Compound, Space group, Case, Theory, Cell volume per atom [A^3/atom], observed
Pb4TiO6, Cc, -, DFT-HSE06, 20, -
Rb3K3Zn4Sn3Se13, R3m, -, HSE06+D3, 34, -
BaMg4Si3, P4/mmm, -, DFT-r2SCAN, 23, "volume = 22.90 Å³/atom (293 K, diffraction)"
PbIn2O5, Pnma, -, DFT-HSE06, 13, -
Ba7U7O24, P1, -, r2SCAN+U, 17, -
LaOBr, P4/nmm, -, DFT-HSE06, 24, volume = 21.31 Å³/atom (diffraction)
Sc5Ga2O2, Imma, -, DFT-r2SCAN, 18, -
ZrTi3N4, Pm-3m, -, DFT-r2SCAN, 10, -
Pb16PdZr12Ti3O48, P1, -, DFT-r2SCAN, 14, -
VRu3, P63/mmc, -, DFT-r2SCAN, 13, -
Pd5CdAs, P4/mmm, -, DFT-r2SCAN, 16, -
Li2SrSe2, P-3m1, -, DFT-r2SCAN, 23, -
Sn24O47, Amm2, non-spin-polarized, DFT-HSE06, 12, -
stannite-type Cu2CdSiTe4, -, -, DFT-r2SCAN, 28, -
Sr2AlO3F, P4/nmm, -, DFT-r2SCAN, 13, -
CuAgAu2, P4/mmm, -, DFT (LDA), 15, -
Tl16Hg7PtTe16, P1, -, r2SCAN+rVV10, 33, -
La3PtSn3, Pmmn, -, DFT-r2SCAN, 30, -
AuInSe2, Ibam, -, r2SCAN+rVV10, 26, -
Sb3O4F, P21/c, -, r2SCAN+rVV10, 17, -
tetragonal LaC2, -, -, DFT-r2SCAN, 17, volume = 16.95 Å³/atom (diffraction)
CdAlAsSe, R3m, -, r2SCAN+rVV10, 25, -
HfTeSe4, P2/m, -, HSE06+D3, 25, -
Y2Ni2In, Cmmm, -, DFT-r2SCAN, 20, -
CsSnS3, P-1, -, r2SCAN+rVV10, 30, -
2H-NbTe2, P63/mmc, -, rev-vdW-DF2, 27, NbTe2 (C2/m): volume = 26.20 Å³/atom (diffraction)
LiBiO2, Ibam, -, r2SCAN+rVV10, 14, volume = 14.51 Å³/atom (diffraction)
Bi2SeS2, R3m, -, r2SCAN+D4, 27, -
Zn2InSbO6, R3, -, DFT-HSE06, 11, -
Ag3CuS2, I41/a, -, DFT-HSE06, 20, Ag3CuS2 (I41/amd): volume = 18.41 Å³/atom (diffraction)
AgZnInTe3, C2221, -, HSEsol, 31, -
BaS3, P-421m, -, r2SCAN+rVV10, 25, BaS3 (P21212): volume = 24.16 Å³/atom (diffraction)